Measurements on unstrained Sb2SeTe2 (R-3m) find a band gap of 0.34 eV (296 K, optical transmission).
Q: What does HSEsol give for tetradymite-type Sb2SeTe2 ((0001) in-plane biaxial strain of +1.6%, no out-of-plane cell relaxation) (remark: doubtful: the step to a band edge, which was taken from another method's bands, may not hold here)?
A: The theoretical band gap is 0.00 eV.

Task: estimate the PBE0@PBE result for AlGe2TaO6 in Fm-3m (at 2 gigapascals).
Answer: theoretical band gap 3.81 eV

Experiment gives Ti3Nb (phase not stated) a band gap of 0 eV (a metal, no gap).
Task: estimate the MS2 result for Ti3Nb in Amm2.
Answer: theoretical band gap 0.00 eV

Q: What does r2SCAN+D3(BJ) give for BaLuO2I in Cmcm?
A: The theoretical band gap is 3.28 eV.

In experiments on Ba2ZrTiO6 (alloy, Pm-3m), the band gap is 3.3 eV (diffuse reflectance).
Task: estimate the HSE06 result for Ba2ZrTiO6 in Fm-3m.
Answer: theoretical band gap 3.80 eV

In the lab, In0.5Ga0.5N (alloy, wurtzite, P63mc) shows a band gap of 1.75 eV (film, 295 K, optical absorption).
Task: estimate the HSE06@PBE result for ordered In0.5Ga0.5N in Pmn21 (-1% uniaxial deformation along [010]).
Answer: theoretical band gap 1.32 eV

Task: estimate the rev-vdW-DF2 result for TiPt4Te6Se4 in P3m1 ((0001) in-plane biaxial strain of +2.4%, no out-of-plane cell relaxation).
Answer: theoretical band gap 0.00 eV

Q: What does HSE06@PBE give for ZnGe2O5 in Cmcm?
A: The theoretical band gap is 3.28 eV.

Q: What does revPBE give for Sc2Ru3Fe3C2 in P-4m2?
A: The theoretical band gap is 0.00 eV.

Q: What does LDA give for ordered MnSe0.75Te0.25 in Pmm2 (-2.4% uniaxial deformation along [100])?
A: The theoretical band gap is 0.00 eV.

Q: What does optB88-vdW give for Zn4As2Se in P-6m2?
A: The theoretical band gap is 0.00 eV.

Task: estimate the GGA-PBE result for MgNi4PbSi2 in P-6m2.
Answer: theoretical band gap 0.00 eV

Task: estimate the PW91 result for SnGe3 in P3m1 (+4.5% shear strain between [1-100] and [11-20]).
Answer: theoretical band gap 0.00 eV

Task: estimate the TPSS result for MoAg in P-6m2 (cell parameters taken from CoAg).
Answer: theoretical band gap 0.00 eV

Task: estimate the GGA-PBEsol result for LaYPt4Si4 in Cmmm (+1% uniaxial deformation along [100]).
Answer: theoretical band gap 0.00 eV

Q: What does rSCAN give for YScAlInN4 in Cm (+1.2% uniaxial strain along [001])?
A: The theoretical band gap is 1.86 eV.

In the lab, unstrained GeBi4Te7 (P-3m1) shows a band gap of 0.22 eV (0 K).
Task: estimate the PBE0 result for GeBi4Te7 in P-3m1 (shear strain of +4.5% between the [1-100] and [0001] directions).
Answer: theoretical band gap 1.26 eV

Q: What does PBE0@PBE give for LaYAlGaO6 in R3 ((0001) in-plane biaxial strain of +3%, no out-of-plane cell relaxation)?
A: The theoretical band gap is 6.02 eV.

Task: estimate the HSE06@PBE result for ordered Ga0.25Al0.75Sb in P-4m2 (at 2 gigapascals).
Answer: theoretical band gap 1.54 eV

Q: What does GGA-PBE give for BiAlSe3 in R3c?
A: The theoretical band gap is 1.00 eV.

Q: What does GGA-PBE give for VMoP2 in P-6m2?
A: The theoretical band gap is 0.00 eV.

Q: What does HSE06@PBE give for Cs2PtC2 in P-3m1?
A: The theoretical band gap is 2.04 eV.

Q: What does HSE03 give for Ge3S2Te in I4/mmm (remark: doubtful: the step to a band edge, which was taken from another method's bands, may not hold here)?
A: The theoretical band gap is 0.00 eV.

Q: What does HSE06@PBE give for Al2AsSbO8 in P222 (on the lattice of Al2AsPO8)?
A: The theoretical band gap is 4.61 eV.

Task: estimate the PBE0+D3(BJ) result for Sc2InGa3N6 in Cm.
Answer: theoretical band gap 2.88 eV

Q: What does r²SCAN give for Sr2Pt2Cd in Immm?
A: The theoretical band gap is 0.00 eV.

Task: estimate the HSE06@PBE result for BiAlO3 in R3m (+1.5% isotropic strain within the (0001) plane).
Answer: theoretical band gap 4.00 eV

Task: estimate the revTPSS result for an atomically thin sheet of CdSeMoO6 (strained +1.5% along both in-plane axes).
Answer: theoretical band gap 3.47 eV

Q: What does vdW-DF-C09 give for ReSTe in P-6m2?
A: The theoretical band gap is 0.00 eV.

As measured, unstrained AlN (wurtzite, P63mc) has a band gap of 6.02 eV (298 K).
Q: What does HSEsol give for AlN in P63/mmc (+1.5% uniaxial strain along [11-20])?
A: The theoretical band gap is 6.10 eV.

Q: What does LDA give for ordered W0.25Mo0.75Te2 in Pmm2 (-0.8% isotropic strain within the (010) plane)?
A: The theoretical band gap is 0.70 eV.

Task: estimate the SCAN result for Ba3HfZr2O9 in P4/mmm.
Answer: theoretical band gap 3.77 eV